First-principles data

FeCo7 (space group Fmmm) was studied in MACE-MPA-0 (machine-learned potential), where its shear modulus (VRH average) equals 80.39 GPa and its Young's modulus (Voigt–Reuss–Hill average) equals 209.6 GPa.

Mg6WSO12 (space group #148) was studied in DFT-PBEsol, where its shear modulus (VRH average) equals 79.22 GPa, its Young's modulus (Voigt–Reuss–Hill average) equals 202.1 GPa, its elastic tensor component C11 equals 257.8 GPa, its elastic tensor component C12 equals 84.04 GPa and its elastic tensor component C13 equals 104.1 GPa.

Ag5CuSn2 (space group #6) was studied in PET-OMat-S (machine-learned potential), where its shear modulus (VRH average) equals 15.61 GPa and its Young's modulus (Voigt–Reuss–Hill average) equals 43.79 GPa.

Within SevenNet-0 (machine-learned potential), Sc2YAlO6 (space group #187) is found to have a shear modulus (VRH average) of 52.52 GPa, a Young's modulus (Voigt–Reuss–Hill average) of 141.3 GPa, an elastic tensor component C11 of 219.2 GPa, an elastic tensor component C12 of 144.1 GPa, an elastic tensor component C13 of 98.02 GPa and an elastic tensor component C33 of 247.4 GPa.

Within PET-OMat-S+D3(BJ) (machine-learned potential), trigonal Te (space group P3121) is found to have a shear modulus (VRH average) of 12.36 GPa, a Young's modulus (Voigt–Reuss–Hill average) of 33.04 GPa, an energy relative to the P3221 phase of 0.13 meV/atom and a Poisson's ratio from the Hill-averaged bulk and shear moduli of 0.337. As measured, it has a shear modulus of 16 GPa (trigonal), a Young's modulus of 41 GPa and a Poisson's ratio of 0.33 (hexagonal).

Within PET-OMat-S (machine-learned potential), cubic PbZrO3 (space group #221) is found to have a shear modulus (VRH average) of 77.78 GPa, a Young's modulus (Voigt–Reuss–Hill average) of 199.9 GPa, an elastic tensor component C11 of 292.9 GPa, an elastic tensor component C12 of 86.41 GPa, an elastic tensor component C44 of 64.27 GPa and a Poisson's ratio from the Hill-averaged bulk and shear moduli of 0.285. As measured, it has a C11 of 180.3 GPa (cubic perovskite, single crystal, paraelectric phase, softened close to the antiferroelectric transition temperature, Brillouin light scattering) and a C44 of 62.6 GPa (cubic perovskite, single crystal, paraelectric phase, close to the antiferroelectric transition temperature, Brillouin light scattering).

Within MACE-MPA-0 (machine-learned potential), MgCdZn2O4 (space group #6) is found to have a shear modulus (VRH average) of 31.88 GPa, a Young's modulus (Voigt–Reuss–Hill average) of 87.02 GPa, a Poisson's ratio from the Hill-averaged bulk and shear moduli of 0.365, a polycrystalline longitudinal sound velocity of 5.397 km/s, a transverse wave speed c_T in a polycrystalline solid of 2.490 km/s and an elastic Debye temperature θ_D of 351.8 K.

Within DFT-PBE, SbNiO3 (space group #146) is found to have a shear modulus (VRH average) of 54.65 GPa, a Young's modulus (Voigt–Reuss–Hill average) of 145.6 GPa, a largest on-site spin moment of 1.442 Bohr magnetons, a Poisson's ratio from the Hill-averaged bulk and shear moduli of 0.332 and a polycrystalline longitudinal sound velocity of 5.857 km/s.

YScGaN3 (space group P3m1) was studied in PET-OMAD-S (machine-learned potential), where its shear modulus (VRH average) equals 72.50 GPa, its Young's modulus (Voigt–Reuss–Hill average) equals 192.6 GPa, its elastic tensor component C11 equals 333.8 GPa, its elastic tensor component C12 equals 138.7 GPa, its elastic tensor component C13 equals 92.58 GPa and its elastic tensor component C33 equals 365.9 GPa.

Within PET-MAD-S 1.6 (machine-learned potential), W2MoO9 (space group #65) is found to have a shear modulus (VRH average) of 111.0 GPa and a Young's modulus (Voigt–Reuss–Hill average) of 272.7 GPa.

Within MACE-MPA-0 (machine-learned potential), Nb2ZrRe (space group #10) is found to have a shear modulus (VRH average) of 64.01 GPa, a Young's modulus (Voigt–Reuss–Hill average) of 174.1 GPa, a Poisson's ratio from the Hill-averaged bulk and shear moduli of 0.360, a polycrystalline longitudinal sound velocity of 5.241 km/s, a transverse wave speed c_T in a polycrystalline solid of 2.454 km/s and an elastic Debye temperature θ_D of 313.3 K.

Within SevenNet-l3i5 (machine-learned potential), simple cubic As is found to have a shear modulus (VRH average) of 43.59 GPa, a Young's modulus (Voigt–Reuss–Hill average) of 111.2 GPa, an elastic tensor component C11 of 223.7 GPa, an elastic tensor component C12 of 12.31 GPa, an elastic tensor component C44 of 21.74 GPa and a Poisson's ratio from the Hill-averaged bulk and shear moduli of 0.276. Measurements on As (R-3m) find a Young's modulus of 75.8 GPa.

Within PET-OMat-S (machine-learned potential), Cs2ZnSnI6 (space group #83) is found to have a shear modulus (VRH average) of 6.64 GPa, a Young's modulus (Voigt–Reuss–Hill average) of 17.67 GPa, an elastic tensor component C11 of 28.39 GPa, an elastic tensor component C12 of 13.97 GPa, an elastic tensor component C13 of 10.93 GPa and an elastic tensor component C33 of 29.16 GPa.

Within rigid-ion Morse (force field), Mg2SnGeO6 (space group #146) is found to have a shear modulus (VRH average) of 106.9 GPa, a Young's modulus (Voigt–Reuss–Hill average) of 272.7 GPa, an elastic tensor component C11 of 350.5 GPa, an elastic tensor component C12 of 128.2 GPa, an elastic tensor component C13 of 131.5 GPa and an elastic tensor component C33 of 339.7 GPa.

NaPbI3 (space group #221) was studied in BLYP, where its shear modulus (VRH average) equals 4.57 GPa, its Young's modulus (Voigt–Reuss–Hill average) equals 12.20 GPa, its elastic tensor component C11 equals 28.30 GPa, its elastic tensor component C12 equals 4.50 GPa and its elastic tensor component C44 equals 2.09 GPa.

Within PET-OMat-S (machine-learned potential), ZB GaAs is found to have a shear modulus (VRH average) of 38.16 GPa, a Young's modulus (Voigt–Reuss–Hill average) of 94.18 GPa, an elastic tensor component C11 of 95.07 GPa, an elastic tensor component C12 of 41.04 GPa, an elastic tensor component C44 of 48.09 GPa and a Poisson's ratio from the Hill-averaged bulk and shear moduli of 0.234. In the lab, it shows a shear modulus of 46.6 GPa, a Young's modulus of 117 GPa, a C11 of 118.77 GPa (β-ZnS type, single crystal, 298 K), a C12 of 53.7 GPa (at room temperature, on a single crystal), a C44 of 59.9 GPa (zincblende, single crystal, 77 K) and a Poisson's ratio of 0.24.

Within SevenNet-0 (machine-learned potential), PbB2SnO6 (space group #148) is found to have a shear modulus (VRH average) of 40.33 GPa, a Young's modulus (Voigt–Reuss–Hill average) of 106.6 GPa, an elastic tensor component C11 of 207.1 GPa, an elastic tensor component C12 of 79.98 GPa, an elastic tensor component C13 of 72.18 GPa and an elastic tensor component C33 of 100.3 GPa.

Within SevenNet-0 (machine-learned potential), ScTiCo4 (space group F-43m) is found to have a shear modulus (VRH average) of 43.28 GPa, a Young's modulus (Voigt–Reuss–Hill average) of 119.2 GPa, an elastic tensor component C11 of 200.1 GPa, an elastic tensor component C12 of 143.5 GPa and an elastic tensor component C44 of 57.54 GPa.

Within SevenNet-0 (machine-learned potential), Zn2HfPbO6 (space group #146) is found to have a shear modulus (VRH average) of 52.65 GPa, a Young's modulus (Voigt–Reuss–Hill average) of 140.4 GPa, an elastic tensor component C11 of 234.3 GPa, an elastic tensor component C12 of 119.7 GPa, an elastic tensor component C13 of 94.68 GPa and an elastic tensor component C33 of 192.5 GPa.

Ga4PAs3 (space group #38) (constrained to the In4PAs3 lattice) was studied in DFT-PBEsol, where its shear modulus (VRH average) equals 30.62 GPa, its Young's modulus (Voigt–Reuss–Hill average) equals 61.08 GPa, its Poisson's ratio from the Hill-averaged bulk and shear moduli equals -0.003, its polycrystalline longitudinal sound velocity equals 3.889 km/s, its transverse wave speed c_T in a polycrystalline solid equals 2.754 km/s and its elastic Debye temperature θ_D equals 294.5 K.

Within MACE-MPA-0 (machine-learned potential), In3GaAs3P (space group #38) is found to have a shear modulus (VRH average) of 24.23 GPa, a Young's modulus (Voigt–Reuss–Hill average) of 63.82 GPa, a Poisson's ratio from the Hill-averaged bulk and shear moduli of 0.317, an empirical-model Hv of 3.658 GPa, a polycrystalline longitudinal sound velocity of 4.226 km/s and a transverse wave speed c_T in a polycrystalline solid of 2.187 km/s.

Within SevenNet-l3i5 (machine-learned potential), HfTiSbP (space group #187) (P3m1 configuration, 5% heteroatomic pairs) is found to have a shear modulus (VRH average) of 45.78 GPa, a Young's modulus (Voigt–Reuss–Hill average) of 121.4 GPa, a highest Γ-point phonon frequency of the simulation cell of 385.5 cm^-1 and a relative energy E_rel (reference: P63mc ordering) of 1.390 meV/atom.

Within GFN1-xTB (tight binding), rock-salt AlP is found to have a shear modulus (VRH average) of 40.74 GPa, a Young's modulus (Voigt–Reuss–Hill average) of 105.8 GPa, an elastic tensor component C11 of 162.2 GPa, an elastic tensor component C12 of 50.35 GPa and an elastic tensor component C44 of 32.90 GPa.

Within PET-OMat-S (machine-learned potential), zinc-blende HgTe is found to have a shear modulus (VRH average) of 17.59 GPa, a Young's modulus (Voigt–Reuss–Hill average) of 45.35 GPa, an elastic tensor component C11 of 50.36 GPa, an elastic tensor component C12 of 28.53 GPa, an elastic tensor component C44 of 24.22 GPa and a Poisson's ratio from the Hill-averaged bulk and shear moduli of 0.289. As measured, HgTe (F-43m) has a shear modulus of 14.6 GPa (290 K, Hill average from single-crystal stiffnesses), a Young's modulus of 39.4 GPa (290 K, Hill average from single-crystal stiffnesses), a C11 of 53.61 GPa (single crystal, 298 K), a C12 of 36.76 GPa (single crystal, 290 K, ultrasonic), a C44 of 21.16 GPa (single crystal, 290 K, ultrasonic) and a Poisson's ratio of 0.35 (290 K, Hill average from single-crystal stiffnesses).